{"compound": "Cr1 O9 W2", "space_group": "P4/mmm, #123", "system": "cell parameters taken from W2MoO9", "method": "LAK", "net spin moment [Bohr magnetons per atom]": 0.01}
{"compound": "YScInN3", "space_group": "P3m1", "system": "+1.5% shear strain between [11-20] and [1-100]", "method": "PBE0", "calculated direct gap E_g,dir [eV]": 3.889}
{"compound": "hcp W", "observed": "W (Im-3m): volume = 15.85 Å³/atom (diffraction)", "method": "DFT (PBE)", "V/N [Å³ per atom]": 16.6}
{"compound": "Zn2PbTe3", "space_group": "P3m1", "method": "DFT-LDA", "calculated band-gap energy [eV]": 0.49}
{"compound": "ZrTaNbVC4", "space_group": "R3m", "method": "PET-OMat-S (machine-learned potential)", "V/N [Å³ per atom]": 11.1}
{"compound": "AlB2-type CaGa2", "space_group": "P6/mmm", "observed": "CaGa2 (P63/mmc): formation enthalpy = -116 kJ/mol (give or take 0.05, at 298 K, by liquid-gallium solution calorimetry)", "method": "TPSS", "enthalpy of formation [eV/atom]": -0.51}
{"compound": "Mo1 P3 Ta1 W1", "space_group": "R3, #146", "method": "SevenNet-0 (machine-learned potential)", "remark": "without LO-TO splitting", "ω_max(Γ) [cm⁻¹]": 323}
{"compound": "Cr1 N1 Si1 Ti1", "space_group": "R3m, #160", "system": "-1% isotropic strain within the (0001) plane", "method": "MACE-MPA-0 (machine-learned potential)", "V/N [Å³ per atom]": 11.3}
{"compound": "In1 N4 Sc2 Y1", "space_group": "I-4m2, #119", "system": "+1.5% isotropic strain within the (001) plane", "method": "GW (G0W0@PBE)", "calculated band-gap energy [eV]": 1.56}
{"compound": "Sr3HfTi2O9", "space_group": "P4/mmm", "system": "-0.5% biaxial strain in the (100) plane", "method": "DFT (r2SCAN)", "electron effective mass m* [mₑ]": 0.67}
{"compound": "Co1 Ni1 S1 Se1", "space_group": "P-6m2, #187", "method": "DFT (PBEsol)", "calculated band-gap energy [eV]": 0.00}
{"compound": "Bi1 Cs1 O3", "space_group": "Pm-3m, #221", "method": "PW91", "V/N [Å³ per atom]": 17.3}